First-principles data

Formula  Symmetry  Case  Functional  Remark  Result  observed
ZnCuPdSr  R3m, rhombohedral  -  GGA-PBEsol  without LO-TO splitting  top optical phonon 223 cm⁻¹  -
RbCs3OCl2  Immm, orthorhombic  -  AM05  -  energy of formation -1.76 eV per atom  -
TaMo4N4  I4/m, tetragonal  -  PET-OMat-S (machine-learned potential)  -  energy of formation -0.47 eV per atom  -
Co6Al5Si  Cmmm  -  GGA-PBEsol  -  energy of formation -0.63 eV per atom  -
Ga2In4PtLa  P4/mmm, tetragonal  -  SevenNet-0 (machine-learned potential)  -  shear modulus (Hill average) 11.28 GPa; Young's modulus (Hill average) 32.04 GPa; elastic constant C11 81.87 GPa; elastic constant C12 55.93 GPa; elastic constant C13 60.61 GPa; elastic constant C33 83.04 GPa  -
Au3Mn  Pm-3m, cubic  -  GGA-PBEsol  not the ground state  energy of formation 0.02 eV per atom  -
CuTbAs2  P4/nmm, tetragonal  +1.5% (001) biaxial strain  GGA-PBEsol  -  net moment 1.51 μB per atom  -
Ni4Co3  R3, rhombohedral  sheared by +4.5% between the [1-100] and [0001] axes  PBEsol+DMFT  -  calculated band gap 0.00 eV  -
ordered Hg0.8Zn0.2Te  R-3m, rhombohedral  -  OFR2  -  density of states within about 0.2 eV of the Fermi level 0.549 states/eV per atom  -
Mo4Ta3  R3m, rhombohedral  -  r²SCAN  -  energy of formation -0.14 eV per atom  -
CdHg3Te4  Pmn21  -0.75% biaxial strain in the (001) plane  GGA-PBEsol  -  calculated band gap 0.00 eV  -
MnPb4Se2Te3  I4mm, tetragonal  -  WC  not the ground state  calculated band gap 0.32 eV  -
Mg2BaSi2O7  C2/c, monoclinic  uniaxially strained by -2% along [100]  r²SCAN  -  lowest optical phonon at the zone centre (negative if imaginary) 56.93 cm⁻¹; mean electronic relative permittivity 2.758; long-wavelength refractive index (mean over directions) 1.661  -
CdSe  I-43m, cubic  -  PET-MAD-S 1.6 (machine-learned potential)  -  volume 36.8 Å³ per atom  CdSe (P63mc): volume 28.05 Å³/atom (diffraction)
In5BiSe4  Immm  -  r²SCAN  -  bulk modulus 52 GPa  -
CO2  R-3c  -  rev-vdW-DF2  -  energy of formation -1.37 eV per atom  -